## BiSc₆AlN₈ in Pmm2
revPBE results
remark: doubtful: it includes the strain energy of another functional's geometry
E_form: -1.21 eV atom⁻¹

## BiTaTe₄ in P-6m2
LDA results
density of states within about 0.2 eV of the Fermi energy: 0.900 states/eV per atom

## Nb₄CN₃ in Pmm2, at 3 GPa
GGA-PBE results
lattice constant a: 2.976 Å
b: 5.723 Å
c-axis lattice parameter: 5.144 Å
calculated density: 8.067 g/cm3
mean nearest-neighbour (NN) spacing: 2.226 Å
shortest Nb–neighbor distance in the first coordination shell: 2.220 Å

## ZrTiGe₂ in P-6m2, started as P-6m2
GGA-PBE results
calculated bandgap: 0.00 eV

## CaMg2Fe2O5 in Cm
PBE+U results
E_form: -2.46 eV atom⁻¹

## Li2Ag3In3 in Cm
PBE+D3(BJ) results
E_form: -0.19 eV atom⁻¹

## TlInSeTe in Ima2, +2% biaxial strain in the (010) plane
HSE06@PBE results
calculated bandgap: 0.87 eV

## AlB₃N₄ in Pmm2
r²SCAN+rVV10 results
calculated smallest direct gap: 3.335 eV

## SnGe in I2₁2₁2₁, -0.8% biaxial strain in the (001) plane
GGA-PBEsol results
lattice constant a: 6.057 Å
b: 6.061 Å
c-axis lattice parameter: 12.30 Å
calculated density: 5.629 g/cm3
mean nearest-neighbour (NN) spacing: 2.570 Å
shortest Sn–neighbor distance in the first coordination shell: 2.622 Å

## Fe6AlBiN2 in Fm-3m
GGA-PBE results
density of states within about 0.2 eV of the Fermi energy: 0.725 states/eV per atom
spin polarization near EF: -53.10 %
maximum atom-resolved spin moment: 1.976 μB

## titanium orthosilicate in P6₃mc
LDA+U results
volume per atom: 20.6 Å³ per atom

## HfZr₃N₄ in C2/m, +0.8% uniaxial strain along [010]
LAK results
density of states within about 0.2 eV of the Fermi energy: 0.305 states/eV per atom

## BaB2ZrO6 in R-3
optB88-vdW results
directional harmonic mean hole mass ⟨1/mh*⟩⁻¹: 3.008 m_0

## W₃MoSe₄Te₄ in Pmm2, -3% uniaxial strain along [001]
PBE+D3(BJ) results
lattice constant a: 3.406 Å
b: 13.46 Å
c-axis lattice parameter: 5.679 Å
calculated density: 9.401 g/cm3
mean nearest-neighbour (NN) spacing: 2.578 Å
shortest W–neighbor distance in the first coordination shell: 2.514 Å

## Sn₂GeSi in Pmm2, +1% biaxial strain in the (001) plane
PET-OMat-S (machine-learned potential) results
remark: without LO-TO splitting
highest-frequency Γ mode without LO–TO splitting: 320 1/cm

## Nb₂W₃C₂N₃ in P-6m2, +2% biaxial strain in the (0001) plane
MACE-MPA-0 (machine-learned potential) results
ΔE vs. the undeformed cell: 13.85 meV per atom
mean in-plane stress σ∥ (positive = tensile): 9.948 GPa

## Zr₂WMo₃N₆ in P3m1, +1% biaxial strain in the (11-20) plane
r²SCAN results
strain perpendicular to the (11-20) plane: -0.727 %

## Fe₂PtNi in Pmmm
GGA-PBEsol results
density of states within about 0.2 eV of the Fermi energy: 0.636 states/eV per atom
average electron speed at the Fermi level: 3.977 10⁵ m/s
spin polarization near EF: -40.91 %
maximum atom-resolved spin moment: 2.671 μB

## Cd₃ZnTe₂Se₂ in Amm2, -1.2% uniaxial strain along [001]
HSE06@PBE results
calculated bandgap: 1.21 eV

## niobium pentoxide in Pbam
HSE06@PBE results
calculated smallest direct gap: 4.525 eV
expt.: Nb2O5 (orthorhombic, Pbam): band gap = 3.5 eV

## Ti₄C₃N in Pm-3m
GFN1-xTB (tight binding) results
remark: without LO-TO splitting
highest-frequency Γ mode without LO–TO splitting: 538 1/cm

## lanthanum titanium trioxide in P3m1, on the lattice of LaScO3
r²SCAN results
net magnetization: 0.20 Bohr magnetons per atom
expt.: unstrained LaTiO3 (phase not stated): saturation moment per atom = 0.0014 μB (polycrystal, 4.2 K, weak ferromagnet, approximate value)

## 3C-SiC in F-43m, +1.2% uniaxial strain along [110]
r²SCAN results
calculated density: 3.197 g/cm3
mean nearest-neighbour (NN) spacing: 1.887 Å
shortest Si–neighbor distance in the first coordination shell: 1.887 Å
longest center-to-vertex distance in the Si coordination polyhedron: 1.896 Å
average transverse strain: -0.169 %
expt.: unstrained SiC (β, cubic, F-43m): density = 3.21 g/cm³ (theoretical)

## ZrPtSe₃Te, 2D form, -2% biaxial strain in its plane
GGA-PBEsol results
remark: doubtful
electron work function: 4.49 eV

## Zr₂GeSiO₈ in Pm
GGA-PBEsol results
calculated density: 5.331 g/cm3
mean nearest-neighbour (NN) spacing: 1.903 Å
lattice constant a: 4.541 Å
b: 3.048 Å
c-axis lattice parameter: 9.254 Å
∠(a, c) of the conventional cell: 90.48 degrees

## CsCl-type ruthenium aluminide
GGA-PBEsol results
density of states within about 0.2 eV of the Fermi energy: 0.779 states/eV per atom

## cadmium titanate in R3c
GGA-PBEsol results
E_form: -2.31 eV atom⁻¹
expt.: CdTiO3 (phase not stated): formation enthalpy = -1231.8 kJ/mol (298 K)

## MgZnSe₂ in P3m1, +0.75% uniaxial strain along [0001]
GGA-PBEsol results
wavenumber of the lowest-lying optical phonon at the Brillouin zone centre (negative if imaginary): 49.96 1/cm
relative permittivity εr (electronic contribution, averaged over directions): 5.983

## ZrTe2, sheet
GGA-PBEsol results
electron work function: 4.92 eV

## NbMo₃ in Cmmm
LDA results
volume per atom: 15.5 Å³ per atom

## FeSi-type ruthenium monosilicide
HSE06@PBE results
calculated smallest direct gap: 0.752 eV
expt.: band gap = 0.31 eV (activated resistivity)

## cobalt ditelluride in P6₃/mmc
SevenNet-l3i5 (machine-learned potential) results
remark: doubtful: it includes the strain energy of another functional's geometry
total energy with respect to the Pnnm structure: 130.8 meV per atom